First-principles data

Compound & Symmetry & System & Functional & Remark & Result & measured \\
\hline
LuIn$_{3}$ & Pm-3m, No. 221 & - & PET-OMat-S (machine-learned potential) & - & V/N 24.7 Å³ per atom & volume 23.59 Å³/atom (diffraction) \\
V3Sb2 & R-3m & +2% biaxial strain in the (0001) plane & r2SCAN & - & ε$_{zz}$ (z normal to the (0001) plane) -1.032 % & - \\
Zr$_{3}$Ti$_{3}$C$_{2}$N$_{4}$ & Cm, No. 8 & [010] axis strained uniaxially by +2% & r2SCAN+rVV10 & - & mean density of states in a window of roughly ±0.4 eV centred on E$_{F}$ 0.336 states/eV per atom & - \\
rhombohedral elemental antimony & - & [11-20] axis strained uniaxially by -1% & PBE & without LO-TO splitting & highest phonon wavenumber at q = 0 (without LO–TO splitting) 152 cm^-1 & unstrained Sb (rhombohedral beta-antimony, R-3m): highest zone-centre phonon 150.1 cm⁻¹ (Raman microscopy) \\
gallium monoarsenide (GaAs) & P6$_{3}$/mmc, No. 194 & P = 12 GPa & LDA (VWN)+SOC & - & density of states at the Fermi level 0.372 states/eV per atom & - \\
tungsten(IV) oxide (WO$_{2}$) & P4$_{2}$/mnm, No. 136 & in the unit cell of SnO$_{2}$ & PBEsol & without LO-TO splitting & highest phonon wavenumber at q = 0 (without LO–TO splitting) 582 cm^-1 & - \\
ordered Zr$_{0.25}$Ti$_{0.75}$N & Imma, No. 74 & - & PW91 & - & theoretical band gap 0.00 eV & - \\
Bi & P4/nmm & at 0.5 GPa & MACE-MPA-0 (machine-learned potential) & - & V/N 34.4 Å³ per atom & Bi (R-3m) at ambient pressure: volume 35.07 Å³/atom (78 K, diffraction) \\